Computed values

Q: What does rSCAN give for BaZrGe2 (Pmn21) (uniaxial strain ε = +2% along [010])?
A: The theoretical electronic band gap is 0.0 eV.

Q: What does revPBE+D3 give for ordered Ge0.5Si0.5O2 (C2221) (+2% (001) biaxial strain)?
A: The theoretical electronic band gap is 4.0 eV.

Task: estimate the DFT (PBEsol) result for ordered Sn1.5Si0.5Pb (P3m1) (using the Sn3Ge2Si cell parameters).
Answer: theoretical electronic band gap 0.0 eV

Q: What does HSE06@PBE give for aluminum chloride (AlCl3) (C2/m) (ε_biax = +2.4% in the (001) plane, all other strains zero)?
A: The theoretical electronic band gap is 6.5 eV.

Q: What does DFT (PBE) give for TiW2B6 (R-3m) (using the TiMn2B6 cell parameters)?
A: The theoretical electronic band gap is 0.0 eV.

Task: estimate the PBE0@PBE result for SnMgO2 (P4mm) (at a pressure of 8 GPa).
Answer: theoretical electronic band gap 2.0 eV

Q: What does GLLB-SC give for weberite-type Y3TaO7 (C2221)?
A: The theoretical electronic band gap is 5.9 eV.

Q: What does HSE06 hybrid DFT give for lanthanum disilicate (La2Si2O7) (Fd-3m) (uniaxial strain ε = -1.6% along [001])?
A: The theoretical electronic band gap is 5.5 eV.

Task: estimate the B3LYP result for Sr3ZrTi2O9 (P-3m1) (+1.5% biaxial strain in the (11-20) plane).
Answer: theoretical electronic band gap 3.9 eV

Task: estimate the rev-vdW-DF2 result for HfNbTi2O8 (Pmmm) (at a pressure of 16 GPa).
Answer: theoretical electronic band gap 0.0 eV

Task: estimate the DFT (PBE) result for cadmium metastannate (CdSnO3) (C2/m) (ε_biax = -3% in the (001) plane, all other strains zero).
Answer: theoretical electronic band gap 0.7 eV
Experiment gives unstrained CdSnO3 (Pnma) a band gap of 3.0 eV (powder).

Q: What does HSE06@PBE give for a sheet of Bi3SbTe6?
A: The theoretical electronic band gap is 1.3 eV.

Q: What does DFT (PBE) give for YNbCS (R3m) (at 1.5 GPa)?
A: The theoretical electronic band gap is 0.0 eV.

Task: estimate the HSE06@PBE result for wurtzite zinc sulfide (P63mc) (uniaxial strain ε = +2.4% along [11-20]).
Answer: theoretical electronic band gap 3.4 eV
As measured, unstrained ZnS (2H, P63mc) has a band gap of 3.91 eV (2 K, gap at Gamma).

Q: What does GW (G0W0@PBE) give for AlBN2 (P3m1)?
A: The theoretical electronic band gap is 5.6 eV.

Q: What does DFT (PBEsol) give for PrCuAl3 (I4mm)?
A: The theoretical electronic band gap is 0.0 eV.

Task: estimate the HSE06 hybrid DFT result for rutile germanium dioxide.
Answer: theoretical electronic band gap 3.5 eV
Measurements on GeO2 (P42/mnm) find a band gap of 4.68 eV (rutile, 10 K, optical absorption).

Q: What does HSEsol give for GaGeSbTe4 (I-4m2) (using the ScGeSbTe4 cell parameters)?
A: The theoretical electronic band gap is 0.0 eV.

Task: estimate the B3LYP result for PbNdZnTaO6 (F-43m) (at a pressure of 20 GPa) (remark: doubtful: the step to a band edge, which was taken from another method's bands, may not hold here).
Answer: theoretical electronic band gap 0.6 eV

Task: estimate the HSE06@PBE result for β-Si3N4 (P63/m) (at 9 GPa).
Answer: theoretical electronic band gap 5.9 eV
When Si3N4 (amorphous) at ambient pressure is measured, the band gap is 5.0 eV (stoichiometric).

Task: estimate the WC result for cubic cesium tin chloride.
Answer: theoretical electronic band gap 0.7 eV
When it is measured, the optical gap is 2.83 eV (at room temperature, by diffuse reflectance, on a powder).

Task: estimate the LDA+SOC result for aluminum (Al) (Fm-3m).
Answer: theoretical electronic band gap 0.0 eV
In experiments on it, the band gap is 0 eV (a metal, no gap).

Q: What does HSE03 give for rock-salt PbTe (Fm-3m)?
A: The theoretical electronic band gap is 0.9 eV.
As measured, it has a band gap of 0.3 eV (298 K).

Task: estimate the DFT (PBE) result for a 2D sheet of Ni2PClBr2.
Answer: theoretical electronic band gap 0.0 eV

Task: estimate the PW91 result for dinickel germanide (Ni2Ge) (P63/mmc).
Answer: theoretical electronic band gap 0.0 eV

Task: estimate the PBE0@PBE result for Hf2N2O (Cm) (+6.75% shear, axes [010] and [100]).
Answer: theoretical electronic band gap 3.7 eV

Q: What does HSE06@PBE give for InAlO3 (R32)?
A: The theoretical electronic band gap is 4.2 eV.

Task: estimate the r2SCAN meta-GGA result for a 2D sheet of TaMoSe4 (+2% in-plane uniaxial strain perpendicular to the shortest lattice vector).
Answer: theoretical electronic band gap 0.0 eV

Q: What does PBEsol+D3(BJ) give for ordered Ga0.5In0.5As0.5Sb0.5 (R3m)?
A: The theoretical electronic band gap is 0.0 eV.

Task: estimate the r2SCAN meta-GGA result for Ta2Nb4CN2 (C2) (-0.5% uniaxial strain along [001]).
Answer: theoretical electronic band gap 0.0 eV

Q: What does DFT (PBE) give for Ti5RuAlC3 (R3m)?
A: The theoretical electronic band gap is 0.0 eV.

Q: What does WC give for Sc2YAlO6 (P-6m2)?
A: The theoretical electronic band gap is 3.4 eV.